Q: What does PBEsol give for the (10-10) surface of LiC6 in P6/mmm (7.5 Å film)?
A: The DOS within ~0.2 eV of EF is 0.310 states/eV per atom.

Q: What does r2SCAN+rVV10 give for a sheet of CdI2 in R3m (2 layers)?
A: The ionisation energy is 6.6 eV.

Q: What does HSE06@PBE give for the (0 1 0) wolframite InTaO4 surface in No. 13 (17.4-Å-thick slab)?
A: The ionisation energy is 8.3 eV.

Task: estimate the RPBE+D3 result for the (1 1 0) beta-cristobalite SiO2 surface in No. 122 (8.8-Å-thick slab).
Answer: EA 3.5 eV
Measurements on SiO2 (phase not stated) find an electron affinity of 0.9 eV.

Q: What does PBE give for the (1 0 0) monoclinic WP2 surface (14.9-Å-thick slab)?
A: The E_surf is 1.5 J m⁻².

Q: What does PBE give for CsLaAsCl in R3m?
A: The calculated largest energy gap near the Fermi level is 1.577 eV and the calculated occupied-unoccupied gap is 1.577 eV.

Q: What does GFN1-xTB (tight binding) give for B6PN5 in No. 157?
A: The B0 is 321 GPa.

Q: What does PBE give for the (0 1 0) CoNiB2 surface in No. 38 (8.6-Å-thick slab)?
A: The DOS within ~0.2 eV of EF is 0.513 states/eV per atom.

Q: What does PBE give for cubic SrZrO3 in Pm-3m?
A: The V/N is 15 A^3/atom.
Experimentally, SrZrO3 (Pnma) has a volume of 13.79 Å³/atom (diffraction).

Q: What does PBEsol give for AuAlTe2 in No. 156?
A: The unit-cell parameter a is 4.428 Å, the c-axis lattice parameter is 7.122 Å, the theoretical density is 6.581 g/cm^3, the avg. NN distance rNN is 2.643 Å and the shortest interatomic distance is 2.582 Å.

Task: estimate the PBE result for the (11-20) SrZn2As2 surface in No. 164 (4.3-Å-thick slab).
Answer: EA 2.9 eV

Task: estimate the SevenNet-0+D3(BJ) (machine-learned potential) result for neutral antisite Se on the Ga sublattice (SeGa) (site 2 of 2) in In2Ga2S3Se in No. 156 (relative to the pure elements, supercell of 32 atoms).
Answer: formation energy E_f 2.0 eV

Task: estimate the PBEsol result for the (1 0 0) ZrTiSi2 surface in No. 31 (5.5-Å-thick slab).
Answer: E_surf 2.1 J m⁻²

Task: estimate the PBEsol+D3(BJ) result for the (11-20) α-LiAlO2 surface in No. 166 (5.7-Å-thick slab).
Answer: ionisation energy 6.1 eV

Task: estimate the PBEsol result for the (1 1 0) CoNiGeSi surface in No. 25 (4.4-Å-thick slab).
Answer: E_surf 1.3 J m⁻²

Q: What does HSE06@PBE give for a sheet of Bi2Te2Se in R-3m (3 layers)?
A: The calculated bandgap energy is 0.6 eV.
Experimentally, bulk Bi2Te2Se (R-3m) has a band gap of 0.29 eV (maximum of Bi2Te3-Bi2Se3 solid solutions, near this composition).

Q: What does PBEsol give for SnPbGe2Si20 in No. 1?
A: The enthalpy of formation is 0.1 eV per atom.

Q: What does PET-MAD-S 1.6 (machine-learned potential) give for In3AlAsP2Sb in No. 46?
A: The B0 is 59 GPa.

Q: What does PBE give for Ba2PbTi3O9 in No. 156 (remark: doubtful)?
A: The reciprocal of the direction-averaged inverse hole effective mass is 1.444 m₀.

Q: What does PBE give for the (100) surface of In3P2Sb in I-4m2 (10.8 Å film)?
A: The calculated minimum direct band gap is 0.648 eV.

Q: What does SevenNet-0 (machine-learned potential) give for N substituting for O (next to 1 Ir and 2 Pt) in IrPtO4 in P-421m (1 in 16)?
A: The substitution energy E_sub is 2.7 eV.

Q: What does EAM (force field) give for the (1 0 0) WMo surface in No. 65 (7.8-Å-thick slab)?
A: The E_surf is 2.8 J m⁻².

Q: What does PBE+D3 give for the (11-20) Cd2Zn3S3Te2 surface in No. 160 (6.1-Å-thick slab)?
A: The ionisation energy is 5.6 eV.

Task: estimate the PET-OMat-S (machine-learned potential) result for B substituting for C in Ca2Si3C in R32 (1 in 4).
Answer: substitution energy E_sub -1.0 eV